Task: estimate the HSE06 with spin-orbit coupling result for Cu₂TiSe₃ [C2/m, No. 12].
Answer: theoretical band gap 0.75 eV

Task: estimate the r2SCAN meta-GGA result for HfNbC [P4/nmm].
Answer: theoretical band gap 0.00 eV

Q: What does r2SCAN+U give for TaVO₅ [Pnma, No. 62]?
A: The theoretical band gap is 2.58 eV.

Experiment gives TlInSe2 (I4/mcm) a band gap of 1.22 eV (single crystal, 300 K, indirect).
Task: estimate the HSE06 hybrid DFT result for TlSe-type TlInSe₂.
Answer: theoretical band gap 0.12 eV

Task: estimate the r2SCAN meta-GGA result for CuInAl₄S₈ [R3m, No. 160].
Answer: theoretical band gap 1.32 eV

Q: What does r2SCAN meta-GGA give for V₆Ga₂C₄S [P3m1, No. 156] (no spin)?
A: The theoretical band gap is 0.00 eV.

Task: estimate the HSE06 hybrid DFT result for Na₂GeO₃ [Cmc2₁, No. 36].
Answer: theoretical band gap 4.97 eV

Task: estimate the r2SCANh result for Sr16ScRh7Ta8O48 [I4/m].
Answer: theoretical band gap 2.62 eV

Q: What does r2SCAN meta-GGA give for SrCoO₂ [Cmcm, No. 63]?
A: The theoretical band gap is 0.58 eV.

Q: What does HSE06 hybrid DFT give for Ca₂Ga₂GeO₇ [P2₁, No. 4]?
A: The theoretical band gap is 4.99 eV.

Q: What does r2SCANh give for ordered AgIn₀.₅Al₀.₅O₂ [P3̄m1, No. 164]?
A: The theoretical band gap is 1.93 eV.

Task: estimate the HSE06 hybrid DFT result for CuMg₂InSe₄ [Pmn2₁, No. 31].
Answer: theoretical band gap 1.94 eV

When LaGaO3 (Pnma) is measured, the band gap is 4.4 eV.
Task: estimate the GW (G0W0 from HSE06) result for orthorhombic perovskite LaGaO₃ (start: HSE06).
Answer: theoretical band gap 6.57 eV

Task: estimate the HSE06 hybrid DFT result for Na₅AgGe₂S₇ [C2/c, No. 15].
Answer: theoretical band gap 2.94 eV

Task: estimate the HSE06 hybrid DFT result for ordered In₀.₅Ga₀.₅As₀.₅P₀.₅ [R3m, No. 160].
Answer: theoretical band gap 0.71 eV

Q: What does HSE06 hybrid DFT give for Bi24PtSb7S48 [P1]?
A: The theoretical band gap is 1.39 eV.

Task: estimate the HSE06 hybrid DFT result for Sr₃(BO₃)₂ [Pnnm, No. 58].
Answer: theoretical band gap 5.30 eV

Q: What does HSE06 hybrid DFT give for orthorhombic Sr₂Si [Pnma, No. 62]?
A: The theoretical band gap is 0.79 eV.

Q: What does r2SCAN meta-GGA give for TaMo₂B₂ [P4/mbm, No. 127]?
A: The theoretical band gap is 0.00 eV.

Q: What does evGW0 give for Cd₂ZnS₃ [Imm2, No. 44]?
A: The theoretical band gap is 2.75 eV.

Q: What does HSE06 hybrid DFT give for ThTiO₄ [I4₁/amd, No. 141]?
A: The theoretical band gap is 5.50 eV.

Task: estimate the r2SCAN meta-GGA result for Sn₂Te₅ [C2/m, No. 12].
Answer: theoretical band gap 0.54 eV

Task: estimate the r2SCAN+rVV10 result for Ba₃In₄Bi₄ [C2/m, No. 12].
Answer: theoretical band gap 0.00 eV

Q: What does r2SCAN+rVV10 give for AsO₂ [Pnma, No. 62]?
A: The theoretical band gap is 3.90 eV.